Computed values

PBEsol gives rhombohedral ordered In₀.₁₂₅Ga₀.₃₇₅Al₀.₅N in R3m an electron effective mass of 0.25 m₀.
r²SCAN gives Li3In2 in R-3m (-0.5% biaxial strain in the (0001) plane) a unit-cell edge length a of 4.705 Å, a c-axis lattice parameter of 14.59 Å, a crystallographic density D_x of 4.460 g/cc, an average nearest-neighbor distance of 2.826 Å, a shortest Li nearest-neighbour distance of 2.776 Å and a maximum first-shell Li–neighbour separation r_max of 3.286 Å. Experimentally, unstrained Li3In2 (R-3m) has a = 4.74, c = 14.7 Å (single crystal, single-crystal X-ray diffraction).
r²SCAN gives calcium ferrite-type CaAl2O4 in Pnma (at 8 GPa) a unit-cell edge length a of 8.796 Å, a b-axis length of 2.836 Å, a c-axis lattice parameter of 10.20 Å, a crystallographic density D_x of 4.124 g/cc, an average nearest-neighbor distance of 1.952 Å and a shortest O nearest-neighbour distance of 1.872 Å. In the lab, CaAl2O4 (Pnma) shows a = 8.92, b = 2.871, c = 10.316 Å (powder, X-ray diffraction, on the paper's own axes). In the lab, CaAl2O4 (orthorhombic) at ambient pressure shows a density of 2.98 g/cm³ (single crystal).
r²SCAN predicts that orthorhombic TaW₃Mo₄Ru₄Pt₄ in Immm (-1.5% biaxial strain in the (001) plane) has a unit-cell edge length a of 7.706 Å, a b-axis length of 7.712 Å, a c-axis lattice parameter of 7.935 Å, a crystallographic density D_x of 16.20 g/cc, an average nearest-neighbor distance of 2.708 Å and a shortest W nearest-neighbour distance of 2.684 Å.
LDA (VWN) gives tetragonal Sr₂Y₂O₅ in P4/mmm (remark: doubtful) a hole effective mass m_h* harmonically averaged over directions of 1.222 m₀.
HSE06 gives tetragonal LaMnNP in P4/nmm (+3% biaxial strain in the (001) plane, other dimensions held) a total magnetic moment per atom of 0.5 Bohr magnetons per atom.
rVV10 predicts that C6F8O4 in P-1 has a calculated lowest direct bandgap of 3.017 eV.
LDA+SOC predicts that B11 TiAu has a density of states within about 0.2 eV of the Fermi energy of 0.541 states/eV per atom and an avg. Fermi velocity v_F of 3.817 10⁵ m/s.
SevenNet-0 (machine-learned potential) gives monoclinic PdTa₂Se₆ in C2/m (remark: doubtful: it includes the strain energy of another functional's geometry) an E_form of -0.6 eV per atom.
EAM (force field) gives A15 W (+2% uniaxial strain along [111], other dimensions held) a ΔE vs. the undeformed cell of 6.003 meV/atom and a stress along the uniaxial loading direction (positive for tension) of 6.423 GPa.
SevenNet-l3i5 (machine-learned potential) predicts that monoclinic BaTi₂GaO₆ in Cm has a frequency of the lowest Γ-point optical mode (negative values denote imaginary frequencies) of 93.91 cm^-1.
PBEsol predicts that tetragonal NbS in I4₁md has an elastic modulus C13 of 135.9 GPa, an elastic modulus C33 of 286.9 GPa, an elastic modulus C44 of 107.3 GPa, a polycrystalline Poisson's ratio ν (Hill average) of 0.277, a longitudinal wave velocity of the polycrystalline aggregate of 7.058 km/s and a transverse wave speed c_T in a polycrystalline solid of 3.923 km/s.
PBEsol gives monoclinic AuZnInSe₃ in Cc (P1 order with 71% unlike pairs) an E_form of -0.4 eV per atom.
SCAN gives hexagonal MnI₃ in P6₃/mcm a highest spin moment of any atom of 4.071 μ_B.
r²SCAN+D3(BJ) gives triclinic C₆Al₂Cl₁₀N₂Te₄ in P-1 a hole effective mass m_h* harmonically averaged over directions of 2.128 m₀.
PBEsol gives tetragonal FePt₆Au in P4/mmm a total magnetic moment per atom of 0.5 Bohr magnetons per atom.